beta1-NiZn: calculated and measured properties

### Lattice constant c
| source | value | notes |
|---|---|---|
| expt. | 3.22 Å | L1_0, small primitive tetragonal cell |
| expt. | 3.211 Å | tetragonal |
| expt. | 3.19 Å | L1_0 |
| DFT (PBEsol) | 3.228 Å | calculated |
| r2SCAN meta-GGA | 3.186 Å | calculated |

### Volume
| source | value | notes |
|---|---|---|
| expt. | 12.19 Å³/atom | diffraction |
| MS2 | 11.4 Å³/atom | calculated |
| DFT (PBE) | 12.1 Å³/atom | calculated |
| r2SCAN-L | 11.78 Å³/atom | calculated |
| AM05 | 11.48 Å³/atom | calculated |
| PET-OMAD-S (machine-learned potential) | 11.48 Å³/atom | calculated |
| DFT-LDA | 11.02 Å³/atom | calculated |
| SevenNet-l3i5 (machine-learned potential) | 12.07 Å³/atom | calculated |
| LAK | 12.23 Å³/atom | calculated |
| PET-OMat-S (machine-learned potential) | 12.01 Å³/atom | calculated |
| the RPA on the volume (on r2SCAN's orbitals) | 11.92 Å³/atom | calculated |
| r2SCAN+rVV10 | 11.43 Å³/atom | calculated |
| r2SCAN meta-GGA | 11.56 Å³/atom | calculated |
| SevenNet-0 (machine-learned potential) | 12.07 Å³/atom | calculated |
| DFT (PBEsol) | 11.5 Å³/atom | calculated |

### Lattice constant a
| source | value | notes |
|---|---|---|
| expt. | 2.747 Å | β1, CuAu (L1_0) type, at 50 at.% Ni, X-ray diffraction |
| expt. | 2.751 Å | tetragonal |
| expt. | 2.747 Å | tetragonally distorted CsCl type |
| expt. | 2.76 Å | L1_0, small primitive tetragonal cell |
| r2SCAN meta-GGA | 2.699 Å | calculated |
| DFT (PBEsol) | 2.669 Å | calculated |